| Crystal | Space group | System | Theory | Remark | Result | measured |
|---|---|---|---|---|---|---|
| TaSi3C4 | P3m1, trigonal | - | DFT (PBE) | doubtful: it includes the strain energy of another functional's geometry | E_f -0.05 eV per atom | - |
| HfZrCN | P21/m | (010) surface, 8.1 Å film | DFT (PBEsol) | - | average distance from each atom to its closest neighbor 2.183 angstrom; geometric slab thickness excluding atomic radii 6.455 angstrom; smallest interatomic separation 2.117 angstrom | - |
| GeHfSiO6 | P2, monoclinic | - | DFT (PBE) | - | calculated density 3.750 g/cc; average distance from each atom to its closest neighbor 1.706 angstrom; unit-cell parameter a 5.365 angstrom; b-axis length 6.150 angstrom; cell parameter along the c axis 5.666 angstrom; β (conventional cell) 117.3 ° | - |
| Hf2Ti2N4BrCl3 | Pm, monoclinic | - | SevenNet-0+D3(BJ) (machine-learned potential) | - | Voigt–Reuss–Hill shear modulus 24.13 GPa; polycrystalline Young's modulus (Hill) 59.83 GPa; largest normal-mode wavenumber at the simulation cell's Brillouin-zone center 703.4 1/cm; alloy formation enthalpy from the P21/m parent compounds HfTiN2Cl2 and HfTiN2Br2 6.098 meV atom⁻¹; Voigt-Reuss-Hill Poisson ratio ν_VRH 0.240 | - |
| (100) CuBiOTe surface | P4/nmm, tetragonal | 6.0-Å-thick slab | DFT (r2SCAN) | - | WF 3.64 eV | - |
| (010) K2Au2GeSe4 surface | Fddd, orthorhombic | 14.0-Å-thick slab | HSE06@PBE | - | E_vac − E_VBM 5.77 eV | - |
| Cd2SSe | P3m1 | - | DFT (PBEsol) | - | calculated minimum direct band gap 0.667 eV | - |
| Ni4GeSi3 | Pmm2, orthorhombic | As_Si defect (next to 6 Ni and 4 Si), As doping level: 8.33% | DFT (r2SCAN) | - | N(E) within ~0.4 eV of EF 0.332 states/eV per atom | - |
| anti-rutile dititanium nitride | - | neutral V_N defect, 24 atoms/cell | DFT (PBEsol) | - | N(E) within ~0.4 eV of EF 0.626 states/eV per atom | - |
| (100) Si2CGe surface | Pmn21, orthorhombic | 9.9-Å-thick slab | PBE+D3 | - | electron affinity (EA) 4.48 eV | - |
| Hf3TiSi2Ge2 | Fmmm, orthorhombic | - | DFT (LDA) | doubtful: it includes the strain energy of another functional's geometry | E_f -0.50 eV per atom | - |
| AgInSn | P3m1 | (11-20) surface, 3.5 Å film | r2SCAN+D3(BJ) | - | N(E) within ~0.2 eV of EF 0.737 states/eV per atom | - |
| WMoSSe3 | Pmn21 | sheet, 3 layers | PBE+D3(BJ) | - | hole eff. mass (directional harmonic avg.) 1.034 m0 | - |
| (101) bismuth oxyselenide surface | I4/mmm, tetragonal | 7.4-Å-thick slab | DFT (r2SCAN) | - | average distance from each atom to its closest neighbor 2.302 angstrom; geometric slab thickness excluding atomic radii 5.838 angstrom; smallest interatomic separation 2.137 angstrom | - |
| gallium selenide | P-6m2, hexagonal | 2D slab, 3-layer stack | HSE06@PBE | - | calculated minimum direct band gap 1.976 eV | bulk GaSe (P-6m2): smallest direct gap 2.13 eV (10 K, quoted from Cingolani 1988) |
| chromium oxybromide | Pmmn, orthorhombic | neutral V_Br defect, 24 atoms/cell | DFT (LDA) | - | net μ_spin per cell 25 Bohr magnetons; largest atomic spin magnetic moment 3.491 Bohr magnetons | - |